Calculated properties

Within r2SCAN, PtS4Sn [P2/m] (at a pressure of 4 GPa) is found to have a calculated VBM–CBM gap of 0.38 eV.

As measured, HfO2 (phase not stated) has a band gap of 5.8 eV (approximate value). rutile HfO2 was studied in HSE06@PBE, where its calculated VBM–CBM gap equals 5.73 eV.

Within r2SCAN+rVV10, Rb2Mg2SbBi [P4mm] (+1% uniaxial strain along [001]) is found to have a calculated VBM–CBM gap of 1.04 eV.

Within PBE+rVV10L, CaFMgN [I-4m2] is found to have a calculated VBM–CBM gap of 0.75 eV.

TbCoGa5 [P4/mmm] (+3.6% biaxial strain in the (100) plane) was studied in PBE, where its calculated VBM–CBM gap equals 0.00 eV.

Within LDA, CuIr [Cmmm] (fixed CoCu cell) is found to have a calculated VBM–CBM gap of 0.00 eV.

trigonal F6Li2Zr (biaxially strained by +1% in the (0001) plane) was studied in PBE0@PBE, where its calculated VBM–CBM gap equals 10.28 eV.

When InTe (I4/mcm) is measured, the band gap is 0.22 eV (polycrystal, optical absorption). InTe [P-6m2] was studied in PBE+D3, where its calculated VBM–CBM gap equals 0.20 eV.

Au3Hg2 [C2/m] was studied in r2SCAN+rVV10, where its calculated VBM–CBM gap equals 0.00 eV.

Experimentally, P2Pd (C2/c) has a band gap of 0.65 eV. P2Pd [C2/c] was studied in optB88-vdW, where its calculated VBM–CBM gap equals 0.35 eV.

Fe9Ga2Ge [I4/mmm] was studied in WC, where its calculated VBM–CBM gap equals 0.00 eV.

Experiment gives unstrained PdS2 (Pbca) a band gap of 0.7 eV. Within LDA, PdS2 [Pa-3] (fixed PdSe2 cell) is found to have a calculated VBM–CBM gap of 0.00 eV.

Within PW91, AlGaPSb [Pmm2] (biaxially strained by +2% in the (010) plane, cell otherwise fixed) (remark: doubtful: the gap is so narrow that the bands may be crossed or inverted) is found to have a calculated VBM–CBM gap of 0.08 eV.

CsBaBr3 [Pnma] (on the lattice of CsPbBr3) was studied in LAK, where its calculated VBM–CBM gap equals 4.77 eV.

Se4SnZr [P-3m1] was studied in r2SCAN+D3(BJ), where its calculated VBM–CBM gap equals 0.65 eV.

Within HSE06, GeSi6 [R3m] (+2% biaxial strain in the (0001) plane) is found to have a calculated VBM–CBM gap of 0.98 eV.

Within HSE06@PBE, Mg3Zn3S5Te [P3m1] is found to have a calculated VBM–CBM gap of 1.32 eV.

Within PBE, Ag2Li [P2/m] is found to have a calculated VBM–CBM gap of 0.00 eV.

A 2D slab of F4Si was studied in PBE0, where its calculated VBM–CBM gap equals 9.79 eV.

Cs4FP [Pmn21] was studied in PBEsol, where its calculated VBM–CBM gap equals 0.00 eV.

Within LAK, Hf2NbO6 [P-3m1] is found to have a calculated VBM–CBM gap of 0.00 eV.

Within r2SCAN+rVV10, B2NP [Cm] (+1.2% uniaxial strain along [001]) is found to have a calculated VBM–CBM gap of 0.00 eV.

As2BGa [R3m] (biaxially strained by -1% in the (10-10) plane) was studied in mBJ, where its calculated VBM–CBM gap equals 0.72 eV.

WVS4 [Cmmm] was studied in LDA, where its calculated VBM–CBM gap equals 0.00 eV.

Co6Ge5SiTi [P6mm] was studied in LDA (VWN), where its calculated VBM–CBM gap equals 0.00 eV.

Within PBEsol, Cd2Mg3Se3Te2 [R3m] is found to have a calculated VBM–CBM gap of 0.52 eV.

When CdO (Fm-3m) is measured, the optical gap is 2.5 eV. Within HSE06, CdO [F-43m] is found to have a calculated VBM–CBM gap of 0.99 eV.

A 2D slab of FeI2 (in-plane strain: +1.2%, biaxial) was studied in HSE03, where its calculated VBM–CBM gap equals 0.00 eV.

Measurements on BaO3Zr (Pm-3m) at ambient pressure find a band gap of 4.93 eV (powder, diffuse reflectance). cubic BaO3Zr [Pm-3m] (at a pressure of 12 GPa) was studied in PBE0@PBE, where its calculated VBM–CBM gap equals 5.83 eV.

Within r2SCAN0, BLiSe2 [P3m1] (biaxially strained by +1.5% in the (0001) plane) is found to have a calculated VBM–CBM gap of 1.56 eV.

When unstrained Al2O3 (hR10, R-3c) is measured, the band gap is 8.7 eV (ceramic, >99% purity). Al2O3 [R3m] (uniaxial strain ε = -1.5% along [11-20]) was studied in HSE06@PBE, where its calculated VBM–CBM gap equals 5.82 eV.

Within HSE06@PBE, beta-Ge3N4 [P63/m] (-0.75% uniaxial strain along [1-100]) is found to have a calculated VBM–CBM gap of 3.67 eV.